crystal & space group & system & experimental value & method & remark & result \\
\hline
okayamalite (Ca$_2$B$_2$SiO$_7$) & - & -2% strain applied along the [100] axis & unstrained Ca2B2SiO7 (P-421m): volume = 10.19 Å³/atom (diffraction) & PET-OMAD-S (machine-learned potential) & - & volume 10.0 Å³ per atom \\
Ba2PbBr3I3 & P-6 & - & - & hybrid DFT (HSE06) & - & energy relative to the P-62m order -3.864 meV/atom \\
CuPt$_7$ & Fm$\bar{3}$m, No. 225 & under biaxial strain of +1% in the (001) plane & - & hybrid DFT (HSE06) & - & density of states within about 0.2 eV of the Fermi level 0.673 states/eV per atom \\
Sn2HfPbO6 & P4mm & - & - & hybrid DFT (HSE06) & - & theoretical band gap 2.81 eV \\
Co$_2$PuSi$_2$ & Fmmm, No. 69 & +1.5% strain applied along the [100] axis & - & PBEsol+SOC & - & density of states within about 0.4 eV of the Fermi level 1.517 states/eV per atom; largest spin moment on one atom 4.395 μB; largest orbital moment on one atom, in size 2.425 μB \\
Al3Te2Se2 & C2/m & - & - & DFT (r2SCAN) & - & density of states within about 0.2 eV of the Fermi level 0.214 states/eV per atom; shear modulus (Hill average) 31.74 GPa; Young's modulus (Hill average) 78.69 GPa; Poisson's ratio (Hill average) 0.239; longitudinal speed of sound in a polycrystal 4.327 km/s; transverse speed of sound in a polycrystal 2.532 km/s \\
HfAl$_2$BaO$_6$ & R32, No. 155 & - & - & QSGW & - & theoretical band gap 5.57 eV \\
C$_{18}$H$_{19}$I$_2$FeN$_6$O$_3$S$_2$ & Cc, No. 9 & - & - & hybrid DFT (HSE06) & - & largest spin moment on one atom 4.023 μB \\
C$_4$F$_6$ & R$\bar{3}$m, No. 166 & - & - & HSE06+D3(BJ) & - & formation energy -1.14 eV per atom \\
SnSe$_2$ (stannic selenide) & Pa$\bar{3}$, No. 205 & - & - & r2SCAN+rVV10 & - & energy relative to the I4/mcm structure 10.93 meV/atom \\
SnCd$_4$SiO$_8$ & P2/m, No. 10 & - & - & DFT (PBEsol) & - & lowest optical phonon at the zone centre (negative if imaginary) 22.70 cm⁻¹ \\
Na$_6$Si$_2$O$_7$ (hexasodium disilicate) & P2/c, No. 13 & (001) in-plane biaxial strain of +2%, no out-of-plane cell relaxation & - & DFT (PBEsol) & - & mean electron effective mass 0.46 electron masses \\
K$_3$SbO$_4$ & P$\bar{4}$3n, No. 218 & under biaxial strain of -4.5% in the (001) plane & - & SCAN & - & mean electron effective mass 0.49 electron masses \\
SnZrPb$_2$O$_6$ & Pmm2, No. 25 & - & - & SevenNet-l3i5+D3(BJ) (machine-learned potential) & - & formation energy -1.98 eV per atom \\
Ni$_2$Cu$_2$Co & I4mm, No. 107 & - & - & hybrid DFT (HSE06) & doubtful: it includes the strain energy of another functional's geometry & formation energy 0.08 eV per atom \\
ordered MoBr$_{3.5}$Cl$_{0.5}$ & Cm, No. 8 & - & - & DFT (r2SCAN) & - & largest spin moment on one atom 0.796 μB \\
Ce$_2$N$_2$Cl$_5$ & Cmmm, No. 65 & P = 3 GPa & - & hybrid DFT (HSE06) & doubtful & density of states within about 0.2 eV of the Fermi level 0.456 states/eV per atom \\
LiAg2PCl6 & R3 & - & - & DFT (r2SCAN) & doubtful & hole mass (harmonic mean over directions) 1.674 m_e \\
Ir$_5$Ag$_2$ & I4/mmm, No. 139 & - & - & DFT (PBEsol) & - & elastic constant C33 337.3 GPa; elastic constant C44 116.7 GPa; Poisson's ratio (Hill average) 0.288; longitudinal speed of sound in a polycrystal 4.759 km/s; transverse speed of sound in a polycrystal 2.598 km/s; elastic Debye temperature 351.8 K \\
MoSi2 & Pnma & - & MoSi2 (I4/mmm): formation enthalpy = -131.4 kJ/mol (298 K) & optB88-vdW & doubtful: it includes the strain energy of another functional's geometry & formation energy -0.36 eV per atom \\
Cu10AlIn & P-62m & +2% biaxial strain in the (0001) plane & - & LAK & - & theoretical band gap 0.00 eV \\
FeCu2Ga & P4/mmm & - & - & DFT (PBEsol) & without LO-TO splitting & highest zone-center phonon frequency 272 cm⁻¹ \\
Ga$_3$PAs$_2$ & I$\bar{4}$m2, No. 119 & - & - & GFN1-xTB (tight binding) & without LO-TO splitting & highest zone-center phonon frequency 308 cm⁻¹ \\
AsNO & Cc, No. 9 & cell parameters taken from PNO & - & hybrid DFT (HSE06) & - & theoretical band gap 4.40 eV \\